DFT results

[r²SCAN] Ta2Ni3Se8 (Pbam), (100) surface, no spin: surface energy σ = 0.2 J m-2
[r2SCAN+rVV10] Cd2Sn2Sb3As (C2) (remark: without scattering by electrons): κ_lat along the a axis at 300 K from the phonon Boltzmann equation in r2SCAN = 4.50 W m-1 K-1, BTE-calculated b-direction phonon thermal conductivity κph at 300 K in r2SCAN = 4.59 W m-1 K-1, κL along c at 300 K (r2SCAN-BTE) = 4.28 W m-1 K-1, average LTC at 300 K excluding isotope scattering, from r2SCAN Boltzmann transport calculations = 4.46 W m-1 K-1, max. principal κL (300 K, BTE, r2SCAN) = 4.59 W m-1 K-1
[first-order quasi-harmonic phonons in HSE06 (with r2SCAN's k-mesh correction)] OsGa3 (P42/mnm): HSE06 volume at 300 K including vibrational effects = 17.94 Å³/atom, proportion of the positive thermal expansion contribution cancelled by negative-Grüneisen phonons at 300 K in HSE06 = 3 %
[HSE06] Li2HgO2 (I4/mmm): average volume per atom = 12 Å³/atom
[r²SCAN] Fe7PtN2 (P4/mmm): calculated density = 9.15 g/cm^3, decomposition energy ΔEd (compound minus competing phases) = 18 meV atom⁻¹, cohesion energy = 4.93 eV/atom, N(EF) = 0.44 per eV per atom
[r²SCAN] Hf2Al3 (Fdd2): net magnetization = 0.0 μB per atom
[r²SCAN] Zr3SiN (Cmcm): spin polarization P of the electric current (P < 0 for minority spin) = 0.00 %, minimum plasma frequency over all directions = 2.18 eV, maximum directional plasma frequency ωp,max = 4.37 eV, ρλ figure of merit = 19.7 10⁻¹⁶ Ω m², resistivity times electron mean free path along the axis where the product is smallest = 11.5 10⁻¹⁶ Ω m², resistivity × electron MFP, worst axis = 36.7 10⁻¹⁶ Ω m²
[GGA-PBEsol] ScV2Al4 (I4/mmm), (101) surface: surface energy σ = 2.0 J m-2
[a photodiode's simulation (drift-diffusion, with HSE06's gap and AMSET on r2SCAN's bands)] Tb2S3 (Pnma): bandwidth (BW) as a photodiode = 2.07 GHz, η × f_3dB = 1.55 GHz, saturation photocurrent per unit area = 540.9 A/cm², quantum efficiency η at λ = 670 nm = 75 %
[r²SCAN] B11 TiAg (P4/nmm), (001) surface: vacuum work function = 4.2 eV
[an independent-particle absorption spectrum (r2SCAN, shifted to HSE06's gap)] K2NaTlO3 (P21/c), gap: HSE06, wavelength: 250, thickness: 500: calculated offset of the absorption edge above Eg = 0.03 eV, index of refraction at 250 nm = 1.46, birefringence (λ = 250 nm) = 0.286
[Eliashberg theory (on r2SCAN's linear response, with PBEsol's spin-orbit correction)] Sr3Ag6Sn5 (Immm), spin-orbit: if heavy: clean-limit coherence length (r2SCAN, with any SOC correction) = 481 nm, product λ⟨ω²⟩ of EPC constant and mean square phonon frequency = 58.6 meV²
[r2SCAN+U] Bi5Fe2O12 (C2/m): net magnetization = 0.0 μB per atom
[r²SCAN] scheelite-type NdAsO4: κ_lat along the a axis at 300 K from the phonon Boltzmann equation in r2SCAN = 9.41 W m-1 K-1, BTE-calculated b-direction phonon thermal conductivity κph at 300 K in r2SCAN = 9.41 W m-1 K-1, κL along c at 300 K (r2SCAN-BTE) = 6.83 W m-1 K-1, κ-weighted median phonon MFP (r2SCAN, BTE, 300 K) = 42.0 nm, average LTC at 300 K excluding isotope scattering, from r2SCAN Boltzmann transport calculations = 8.64 W m-1 K-1, proportion of heat-carrying phonon scattering due to four-phonon interactions in an r2SCAN BTE calculation at 300 K = 2.8 %
[r²SCAN] Cs2LiLa(BO3)2 (Pbcm): G = 25 GPa, E = 66 GPa
[HSE06] ordered Mg2Ge0.5Si0.5 (R-3m): calculated band gap = 0.5 eV
[r²SCAN] PdS2 (C2/c): calculated density = 5.13 g/cm^3, decomposition energy ΔEd (compound minus competing phases) = 38 meV atom⁻¹, cohesion energy = 3.64 eV/atom [expt.: PdS2 (Pbca): density 4.75 g/cm³]
[linear response in r2SCAN] rock-salt TaC: electron-phonon coupling constant λ (r2SCAN) = 0.95 [expt.: electron–phonon coupling constant 0.65 (rock salt, powder, by McMillan's formula, specific heat and Tc with McMillan formula)]
[r²SCAN] Al2TcCl6 (Fm-3m): average volume per atom = 26 Å³/atom
[r²SCAN] Hf2NbSi2 (P4/mbm): G = 118 GPa, E = 286 GPa
[r²SCAN] Mg3MnTe4 (P-3m1): average volume per atom = 26 Å³/atom
[r2SCAN, with independent particles] HfZr5C5 (C2/m): Im(ñ) of the film at 248 nm = 1.88, n_film(248 nm) = 2.46
[HSE06] Tl2CdGeS4 (I-42m): net magnetization = 0.0 μB per atom
[r2SCAN, from the optical spectrum] CuAl2-type FeSn2: Drude plasma energy ħω_p = 2.77 eV